First-principles data

Q: What does PET-MAD-S 1.6 (machine-learned potential) give for HfSiO4 (I41/amd) (+3.6% uniaxial strain along [100], other dimensions held)?
A: The energy relative to the unstrained cell is 16.93 meV/atom and the uniaxial stress, positive in tension is 13.11 GPa.

Q: What does DFT-PBEsol give for SnWO5 (I4mm) (remark: doubtful)?
A: The hole mass (harmonic mean over directions) is 1.545 m_e.

Task: estimate the DFT-PBEsol result for BaMoO3 (Cmcm).
Answer: volume 13.7 Å³/atom

Task: estimate the DFT-PBE result for a two-dimensional crystal of GaTe (with the lattice vectors of GaSe).
Answer: electron affinity 3.69 eV

Q: What does PBE+D3(BJ) give for tetradymite-type Sb2SeTe2 (+2.25% (0001) biaxial strain)?
A: The lowest optical phonon at the zone centre (negative if imaginary) is 48.78 cm⁻¹.

Q: What does DFT-PBEsol give for PbSiC2 (R3m) (remark: without LO-TO splitting)?
A: The highest zone-center phonon frequency is 809 cm-1.

Q: What does PET-MAD-S 1.6 (machine-learned potential) give for La2ScAlO6 (I4/m) (+1% (100) biaxial strain)?
A: The energy relative to the unstrained cell is 2.668 meV/atom and the mean in-plane stress, positive in tension is 3.481 GPa.

Task: estimate the RPBE result for TiN (P63/mmc).
Answer: volume 9.8 Å³/atom
In the lab, TiN (Fm-3m) shows a volume of 9.49 Å³/atom (diffraction).